LDA run on KCu₄S₃ (space group P4/mmm), +2% biaxial strain parallel to (001) finished: computed band gap = 0.00 eV [experimental value: unstrained KCu4S3 (P4/mmm): band gap 0 eV (metallic, no gap)]
B1WC run on hexagonal zinc indium sulfide (space group P3̄m1) finished: computed smallest direct gap = 1.300 eV [experimental value: ZnIn2S4 (hexagonal, P63mc): band gap 2.4 eV (powder, UV-vis diffuse reflectance)]